CrSn2 (space group P6422, no. 181) by WC (remark: not the ground state) -> density of states at the Fermi level 0.805 states/eV per atom, largest spin moment on one atom 3.462 μB
CoNiSi (space group F-43m, no. 216), keeping the PtNiSi lattice by r2SCAN meta-GGA -> density of states at the Fermi level 1.159 states/eV per atom, mean Fermi velocity 3.023 10⁵ m/s, spin polarisation near the Fermi level -62.28 %, largest spin moment on one atom 1.932 μB
GeInSbTe4, 2D sheet by DFT (PBE) -> density of states at the Fermi level 0.346 states/eV per atom, mean in-plane Young's modulus of the sheet 56.99 N/m
Ta2MoGa (space group Fm-3m, no. 225) by DFT-LDA (remark: doubtful) -> density of states at the Fermi level 1.352 states/eV per atom
PdNiSn2 (space group Pmn21, no. 31), keeping the PdNiGe2 lattice by DFT (PBE) -> density of states at the Fermi level 0.237 states/eV per atom
rock-salt HfN by AM05 -> density of states at the Fermi level 0.300 states/eV per atom, mean Fermi velocity 11.08 10⁵ m/s, shear modulus (Hill average) 173.9 GPa, Young's modulus (Hill average) 435.7 GPa, elastic constant C11 659.6 GPa, elastic constant C12 110.5 GPa; vs measured: shear modulus = 174 GPa (rock salt), Young's modulus = 498 GPa (rock salt, orientation average from single-crystal elastic constants), C11 = 679 GPa (rock salt), C12 = 119 GPa (rock salt)
B1 SiC by rev-vdW-DF2 -> density of states at the Fermi level 0.165 states/eV per atom, mean Fermi velocity 4.759 10⁵ m/s
VNiCu (space group Imm2, no. 44) by DFT (PBEsol) -> density of states at the Fermi level 0.689 states/eV per atom, mean Fermi velocity 3.518 10⁵ m/s
ReWS2Se2 (space group P-6m2, no. 187) by LDA+SOC -> density of states at the Fermi level 0.425 states/eV per atom
CoSi (space group Fm-3m, no. 225) by r2SCAN meta-GGA -> density of states at the Fermi level 0.617 states/eV per atom, mean Fermi velocity 5.229 10⁵ m/s
NiPt (space group P-6m2), on the lattice of NiAg by DFT-LDA -> density of states at the Fermi level 1.957 states/eV per atom, spin polarisation near the Fermi level -77.87 %, largest spin moment on one atom 0.740 μB; vs measured: unstrained Ni0.5Pt0.5 (alloy, Fm-3m): ordered moment = 0.28 μB (for Ni, magnetic diffuse neutron scattering)
Ba2TiRuO6 (space group P4/mmm, no. 123) by DFT (PBEsol) -> density of states at the Fermi level 0.393 states/eV per atom
MnWCoNi (space group Fmmm), +0.75% biaxial strain in the (001) plane by vdW-DF-cx -> density of states at the Fermi level 1.315 states/eV per atom
Cu3CoNi2P3 (space group Amm2, no. 38), -1.5% equibiaxial strain in (010) by MS2 -> density of states at the Fermi level 0.508 states/eV per atom
Sr2ZrRuO6 (space group P4/mmm, no. 123) by DFT (PBE) -> density of states at the Fermi level 0.264 states/eV per atom, spin polarisation near the Fermi level -80.78 %, shear modulus (Hill average) 83.36 GPa, Young's modulus (Hill average) 212.7 GPa, elastic constant C11 309.3 GPa, elastic constant C12 75.52 GPa
BaRbFe4As4 (space group Cmmm, no. 65), AFM, alternating (001) planes by r2SCAN meta-GGA -> density of states at the Fermi level 0.573 states/eV per atom, largest spin moment on one atom 2.665 μB
BaCaNb2O6 (space group P4/mmm, no. 123) by DFT (PBEsol) -> density of states at the Fermi level 0.265 states/eV per atom
La2In3Sn2Pb (space group Pmmm, no. 47) by WC -> density of states at the Fermi level 0.601 states/eV per atom
Sr2NbZrO6 (space group P4/mmm, no. 123), pressurized to 12 GPa by DFT (PBE) -> density of states at the Fermi level 0.228 states/eV per atom
Cu5CoSn2 (space group Pmm2, no. 25) by r2SCAN meta-GGA -> density of states at the Fermi level 0.480 states/eV per atom
PtSeTe (space group P3m1) by rVV10 -> density of states at the Fermi level 0.371 states/eV per atom
LaYPt4Ge4 (space group P4mm, no. 99) by r2SCAN meta-GGA -> density of states at the Fermi level 0.510 states/eV per atom
rock-salt GaAs (space group Fm-3m, no. 225) by r2SCAN meta-GGA -> density of states at the Fermi level 0.553 states/eV per atom, mean Fermi velocity 8.998 10⁵ m/s, energy relative to the zinc blende structure 418.8 meV/atom
CuZn3O4 (space group P3m1) by PBE+D3 -> density of states at the Fermi level 0.415 states/eV per atom, spin polarisation near the Fermi level -43.69 %, largest spin moment on one atom 0.235 μB
YInN2 (space group P4/mmm, no. 123), -1% equibiaxial strain in (001) by DFT (PBE) -> density of states at the Fermi level 0.022 states/eV per atom, energy relative to the unstrained cell 2.835 meV/atom, mean in-plane stress, positive in tension -3.132 GPa
rock-salt VC by DFT (PBE) -> density of states at the Fermi level 0.568 states/eV per atom, mean Fermi velocity 4.658 10⁵ m/s
Ti2AgCu (space group P4mm, no. 99), +1.5% equibiaxial strain in (001) by DFT (PBEsol) -> density of states at the Fermi level 0.621 states/eV per atom, mean Fermi velocity 3.576 10⁵ m/s
NbP (space group P-6m2, no. 187) by DFT (PBEsol) -> density of states at the Fermi level 0.218 states/eV per atom, mean Fermi velocity 3.557 10⁵ m/s
ordered Hf0.5Ti0.5C (space group Pmmn, no. 59) by DFT (PBEsol) -> density of states at the Fermi level 0.146 states/eV per atom
TaC (space group Fm-3m, no. 225), keeping the ZrC lattice by DFT (PBE) -> density of states at the Fermi level 0.385 states/eV per atom, mean Fermi velocity 8.526 10⁵ m/s
ordered PtGe0.5Si0.5 (space group Pmn21, no. 31), (010) biaxial strain, ε∥ = +2%, ε⊥ = 0 by DFT (PBE) -> density of states at the Fermi level 0.247 states/eV per atom
ZrNbC2 (space group R-3m, no. 166), uniaxial [0001] strain of -1.5% by optB88-vdW -> density of states at the Fermi level 0.321 states/eV per atom, mean Fermi velocity 6.595 10⁵ m/s